Simulation summary

Formula; Space group; Case; Theory; Remark; Result; experiment
NbMo₃Te₈; Pm; -; PBE+D3(BJ); -; formation enthalpy -0.30 eV atom⁻¹; -
magnesium aluminate (MgAl₂O₄); Imma; substitutional Zn impurity at the Al site (6-fold site), on 1 of 8 sublattice sites; DFT-PBE; -; energy of substitution 5.75 eV; -
NbMo₃S₈; Pmm2; neutral Nb-on-Mo antisite (site 3 of 3), supercell of 24 atoms; GFN1-xTB (tight binding); -; density of states N(E) averaged over approximately EF ± 0.4 eV 0.514 states/eV per atom; -
HfZrN2; C2/m; -; DFT-PBE; -; formation enthalpy -1.70 eV atom⁻¹; -
strontium hydride bromide (SrHBr); P4/nmm; neutral Br vacancy, supercell of 24 atoms; HSE06@PBE; -; "calculated maximum bandgap in the neighbourhood of the Fermi energy 3.133 eV; calculated energy gap between occupied and unoccupied states 0.744 eV; total spin magnetic moment of the cell 1 Bohr magnetons; maximum site-projected spin moment 0.021 Bohr magnetons"; -
GaAl; R3̄m; -; DFT-PBEsol; -; "density of states N(E) averaged over approximately EF ± 0.2 eV 0.392 states/eV per atom; average vF 14.23 10⁵ m/s"; -
Ga₄Sb₃As; P4̄3m; -; DFT-PBEsol; -; "vt (polycrystal) 2.428 km s⁻¹; Debye temperature from elastic constants 267.3 K"; -
Ti₃MoAl₈; Imm2; neutral O at an interstitial site, 24-site supercell, all Δμ = 0 relative to the elemental phases; DFT-PBEsol; -; formation energy -2.53 eV; -
rhombohedral lanthanum gallate (112̄0); R3̄c; thickness t = 8.4 Å; RPBE; -; CBM depth below vacuum 3.13 eV; -
L10 AuAg; P4/mmm; (110) surface, 10.3 Å film; LDA (VWN); doubtful: it includes the strain energy of another functional's geometry; E_surf 1.36 J m-2; -
silicon (Si); -; -; DFT (LDA); -; "Voigt–Reuss–Hill shear modulus 65.81 GPa; modulus of elasticity (Hill average) 160.9 GPa; elastic stiffness constant C11 163.9 GPa; elastic stiffness constant C12 63.14 GPa; elastic stiffness constant C44 78.69 GPa"; shear modulus = 66.5 GPa, Young's modulus = 162 GPa, C11 = 165.77 GPa (diamond, 298 K, p-type, 410 ohm cm, ultrasound), C12 = 63 GPa (single crystal), C44 = 79.6 GPa (diamond, single crystal, pure)
iron palladium (FePd); R3̄m; (101̄0) facet, thickness t = 3.9 Å; SevenNet-0 (machine-learned potential); -; E_surf 1.69 J m-2; -
Fe₂CoNi; Cm; -; EAM (force field); -; V/N 11.3 Å^3/atom; -
CoAuAgGa; P4mm; -; DFT-PBEsol; -; "average vF 4.778 10⁵ m/s; Voigt–Reuss–Hill shear modulus 41.70 GPa; modulus of elasticity (Hill average) 114.3 GPa; elastic stiffness constant C11 193.6 GPa; elastic stiffness constant C12 115.3 GPa; elastic stiffness constant C13 135.1 GPa"; -
zinc-blende aluminum phosphide (110); -; thickness t = 13.6 Å; DFT-PBEsol; -; CBM depth below vacuum 4.78 eV; -
Sc₂GaAlN₄; I4̄; neutral Ga vacancy, 32-site supercell, all Δμ = 0 relative to the elemental phases; DFT-PBE; doubtful: it includes the strain energy of another functional's geometry; formation energy 7.31 eV; -
NbSeSBr₂; C2/m; nanosheet, 2-layer; HSE06@PBE; -; calculated direct band gap 1.928 eV; -
SnZrS₂Se₂; -; nanosheet; DFT-r2SCAN; -; largest normal-mode wavenumber at the simulation cell's Brillouin-zone center 321.1 1/cm; -
epsilon-Cu3Sb; Pmmn; -; MACE-MPA-0 (machine-learned potential); -; V/N 15.0 Å^3/atom; -
NaLiTaNbO₆; C2; -; HSE06@PBE; -; "calculated maximum bandgap in the neighbourhood of the Fermi energy 5.950 eV; calculated energy gap between occupied and unoccupied states 5.950 eV"; -
IrRhNiAl₃; P4mm; -; DFT-PBE; -; bulk modulus B 193 GPa; -
Mn₂FeSn (100); Ama2; thickness t = 8.6 Å; DFT-PBE; -; "spin polarisation near the Fermi level -33.76 %; maximum site-projected spin moment 3.478 Bohr magnetons"; -
GaAlN₂; P3m1; substitutional C impurity at the N site (next to 3 Al and 1 Ga), on 1 of 18 sublattice sites; DFT-PBEsol; -; energy of substitution 4.75 eV; -
Al₅InAs₆; P31m; -; DFT-PBEsol; -; formation enthalpy -0.39 eV atom⁻¹; -